BaTiTe2H2 in Pmm2, (100) biaxial strain, ε = +0.75%
functional: SevenNet-0 (machine-learned potential)
remark: without LO-TO splitting
highest phonon wavenumber at q = 0 (without LO–TO splitting): 1806 cm^-1

HfSiO4 in P2, -1.5% uniaxial strain along [010]
functional: PBEsol
volume per atom: 18.5 Å3/atom
measured: unstrained HfSiO4 (I41/amd): volume 10.73 Å³/atom (diffraction)

1T-nickel ditelluride in P-3m1, uniaxially strained by -3% along [0001]
functional: LDA
volume per atom: 21.1 Å3/atom
measured: unstrained NiTe2 (P-3m1): volume 22.94 Å³/atom (diffraction)

TiRuO4 in P-42_1m, uniaxially strained by +0.5% along [001]
functional: r2SCAN
near-Fermi-level density of states (DOS, window half-width ≈ 0.4 eV): 0.471 states/eV per atom